Calculated properties

Formula & Space group & Functional & Remark & Result & measured \\
\hline
MoCo & P4/mmm & PBEsol & - & a 2.616 Å; lattice constant c 3.651 Å; density 10.29 g/cm3; average nearest-neighbor distance ⟨d$_{NN}$⟩ 2.599 Å; average distance between Mo and its 12 nearest neighbours 2.605 Å & - \\
β-WB & Cmcm & r2SCAN & - & frequency of the lowest Γ-point optical mode (negative values denote imaginary frequencies) 156.1 cm^-1 & - \\
Cd$_{7}$SeTe$_{6}$ & No. 160 & PET-OMAD-S (machine-learned potential) & - & E$_{form}$ -0.40 eV atom⁻¹ & - \\
AlZn$_{2}$AgSe$_{4}$ & No. 121 & HSE06 & - & theoretical bandgap 2.23 eV & - \\
Fe$_{2}$Y$_{2}$CSi$_{2}$ & No. 12 & r2SCAN & - & theoretical bandgap 0.00 eV & band gap = 0 eV (a metal, no gap) \\
ZrHfSi & No. 129 & HISS & - & density of states N(E) averaged over approximately E$_{F}$ ± 0.2 eV 0.522 states/eV per atom; VRH shear modulus G 66.82 GPa; Young's modulus E in the Hill approximation 171.2 GPa; c$_{11}$ 171.8 GPa; c$_{12}$ 97.80 GPa; c$_{13}$ 87.04 GPa & - \\
CdMgSSe & No. 25 & HSE03 & - & theoretical min. direct gap 2.425 eV & - \\
Zn$_{2}$MgAs$_{2}$ & No. 164 & GW (G0W0 from HSE06) & - & theoretical min. direct gap 1.720 eV & - \\
AlGaInYAs$_{4}$ & No. 6 & HSE06 & - & electron effective mass 0.13 m_0 & - \\
alpha-Cu$_{4}$Ti & - & PET-MAD-S 1.6 (machine-learned potential) & - & mean atomic volume 12.3 Å³ per atom & - \\
Sc4Pt4BiSb3 & P-43m & BEEF-vdW & doubtful: the gap is so narrow that the bands may be inverted & electron effective mass 0.05 m_0 & - \\
In3GaAs3Sb & Pm & LDA & - & mean atomic volume 27.7 Å³ per atom & - \\
ZnLa$_{3}$N & No. 123 & TM & - & density of states N(E) averaged over approximately E$_{F}$ ± 0.2 eV 0.922 states/eV per atom & - \\
Au$_{6}$Sb$_{3}$Te$_{2}$Se & No. 8 & LDA & - & mean atomic volume 22.4 Å³ per atom & - \\
Sn$_{3}$Cd$_{7}$ & No. 12 & r2SCAN & - & density of states N(E) averaged over approximately E$_{F}$ ± 0.2 eV 0.348 states/eV per atom & - \\
HgBa$_{2}$P$_{2}$ & No. 139 & PET-OMat-S (machine-learned potential) & - & incompressibility 28 GPa & - \\
Al2Sn3SiO11 & P1 & optB88-vdW & doubtful: it includes the strain energy of another functional's geometry & E$_{form}$ -2.18 eV atom⁻¹ & - \\
ordered Zn$_{0.5}$Cd$_{0.5}$S & No. 115 & PBEsol & - & static ε$_{r}$ 9.6 & - \\
ordered IrGa$_{0.75}$Al$_{0.25}$ & No. 123 & LDA & - & theoretical bandgap 0.00 eV & - \\
AlNiCuHf & No. 216 & PBEsol & without LO-TO splitting & highest-frequency Γ mode without LO–TO splitting 274 cm^-1 & - \\
Al$_{7}$PAs$_{5}$Sb & No. 160 & LDA & - & direction-averaged hole mass m$_{h}$ (harmonic mean) 0.300 m_0 & - \\
InZn$_{3}$LaEu & No. 156 & HSE03 & - & mean atomic volume 25.9 Å³ per atom & - \\
Al$_{6}$Ga$_{4}$TaZr & No. 121 & optB88-vdW & - & density of states N(E) averaged over approximately E$_{F}$ ± 0.4 eV 0.395 states/eV per atom; maximum zone-centre phonon frequency ω$_{max}$ of the modelled cell 320.1 cm^-1 & - \\
Sn$_{8}$PdCu & No. 21 & LDA & - & density of states N(E) averaged over approximately E$_{F}$ ± 0.2 eV 0.397 states/eV per atom & - \\